DFT results

DFT (PBEsol) predicts that ordered Zr$_{0.5}$Ti$_{0.5}$O$_2$ (space group Pmn2$_1$) ((010) plane strained biaxially by +0.8%) has a mean atomic volume of 18.9 A^3/atom.

PET-OMAD-S+D3(BJ) (machine-learned potential) gives ordered ZnSe$_{0.25}$Te$_{0.75}$ (space group Pmm2) a mean atomic volume of 25.6 A^3/atom.

PET-OMAD-S (machine-learned potential) predicts that CdHgZr2S6 (space group R32) has a mean atomic volume of 22.0 A^3/atom.

DFT (PBEsol) gives K$_3$SbO$_4$ (space group I$\bar{4}$3m) a mean atomic volume of 18.5 A^3/atom.

In experiments on PtBi2 (Pa-3), the volume is 25.08 Å³/atom (diffraction). LAK gives platinum dibismuthide (space group P$\bar{3}$m1) a mean atomic volume of 31.4 A^3/atom.

r2SCAN meta-GGA predicts that SnSi3Ge4 (space group Cm) (+1.5% biaxial strain in the (100) plane) has a mean atomic volume of 23.7 A^3/atom.

vdW-DF-cx gives MgHg$_3$Zn$_2$O$_6$ (space group P3m1) a mean atomic volume of 14.5 A^3/atom.

r2SCAN meta-GGA predicts that GaAl$_3$As$_3$P (space group R3m) has a mean atomic volume of 22.2 A^3/atom.

WC predicts that ZrNb2 (space group Fd-3m) has a mean atomic volume of 19.6 A^3/atom.

In the lab, GaP (F-43m) shows a volume of 20.24 Å³/atom (diffraction). r2SCAN meta-GGA predicts that wurtzite gallium(III) phosphide has a mean atomic volume of 20.6 A^3/atom.

MACE-MPA-0 (machine-learned potential) predicts that KBiNb$_2$O$_6$ (space group Fm$\bar{3}$m) has a mean atomic volume of 13.6 A^3/atom.

GFN1-xTB (tight binding) predicts that ordered Si$_{0.5}$Ge$_{0.2}$Sn$_{0.3}$ (space group Cm) ((001) plane strained biaxially by +3%) has a mean atomic volume of 25.9 A^3/atom.

DFT (PBE) gives MgZnO2 (space group Pmn21) (+3% uniaxial strain along [010]) a mean atomic volume of 12.9 A^3/atom.

As measured, unstrained Mg2GeO4 (Fd-3m) has a volume of 10.01 Å³/atom (diffraction). DFT (PBE) gives magnesium orthogermanate (space group P$\bar{3}$m1) (ε_[11$\bar{2}$0] = +1.6%, uniaxial) a mean atomic volume of 11.5 A^3/atom.

PET-OMat-S (machine-learned potential) gives Mn$_3$Ni$_9$Ga$_4$ (space group P4/mmm) ((001) plane strained biaxially by -0.8%) a mean atomic volume of 11.8 A^3/atom.

rVV10 gives VFeP$_2$S$_6$ (space group C2) (pressurized to 2 GPa) a mean atomic volume of 18.5 A^3/atom.

In experiments on unstrained IrO2 (P42/mnm), the volume is 10.68 Å³/atom (diffraction). DFT (PBE) gives rutile-type iridium dioxide (ε_[001] = -1%, uniaxial) a mean atomic volume of 10.9 A^3/atom.

DFT (PBEsol) gives Ba$_2$HfTiO$_6$ (space group P4/mmm) (remark: doubtful: the cells may differ in a second way, such as a distortion that only some of them made, so their differences needn't come from the stated change) a mean atomic volume of 13.4 A^3/atom.

Measurements on MnTe (P63/mmc) find a volume of 25.20 Å³/atom (diffraction). MACE-MPA-0 (machine-learned potential) gives manganese(II) telluride (space group Fm$\bar{3}$m) (remark: not the ground state) a mean atomic volume of 24.2 A^3/atom.

r2SCAN meta-GGA predicts that NaCl-type aluminium phosphide has a mean atomic volume of 16.1 A^3/atom.

DFT (PBEsol) predicts that Cr2MnPt3Ni2 (space group Cmmm) (remark: not the ground state) has a mean atomic volume of 13.0 A^3/atom.

Measurements on AgInTe2 (I-42d) at ambient pressure find a volume of 33.02 Å³/atom (diffraction). PET-MAD-S 1.6 (machine-learned potential) predicts that silver indium ditelluride (space group P$\bar{4}$m2) (pressurized to 1.5 GPa) has a mean atomic volume of 32.9 A^3/atom.

MACE-MPA-0 (machine-learned potential) gives Ge$_2$CO$_6$ (space group C222) a mean atomic volume of 13.4 A^3/atom.

GFN1-xTB (tight binding) gives ordered Hf$_{0.25}$Ti$_{0.75}$N (space group Pm$\bar{3}$m) a mean atomic volume of 9.4 A^3/atom.

DFT (PBE) gives ordered Zn$_{0.25}$Cd$_{0.75}$O (space group P$\bar{4}$3m) (ε_[001] = +1.5%, uniaxial) a mean atomic volume of 15.8 A^3/atom.

When WN (P-6m2) is measured, the volume is 10.23 Å³/atom (diffraction). DFT (PBE) predicts that tungsten mononitride (space group F$\bar{4}$3m) has a mean atomic volume of 12.5 A^3/atom.

GFN1-xTB (tight binding) predicts that PtNi$_3$Si$_4$ (space group Pm) ((010) plane strained biaxially by +2.4%) (remark: doubtful: it relaxed to a cell whose proportions differ from the given one's by over 8%) has a mean atomic volume of 14.7 A^3/atom.

rev-vdW-DF2 gives ZrSiC2 (space group P-6m2) a mean atomic volume of 15.5 A^3/atom.

DFT (PBEsol) predicts that RuCoNi2Al4 (space group Pmmm) has a mean atomic volume of 12.0 A^3/atom.

MACE-MPA-0 (machine-learned potential) gives Pb$_2$ZrNbO$_6$ (space group Fm$\bar{3}$m) a mean atomic volume of 14.3 A^3/atom.

Experimentally, Zn3As2 (Pn-3m) has a volume of 19.61 Å³/atom (diffraction). LAK predicts that Zn3As2 (space group Pn-3m) (remark: doubtful: the cell may not be fully relaxed) has a mean atomic volume of 21.0 A^3/atom.

MACE-MPA-0 (machine-learned potential) gives CaZnO$_2$ (space group R$\bar{3}$m) a mean atomic volume of 12.0 A^3/atom.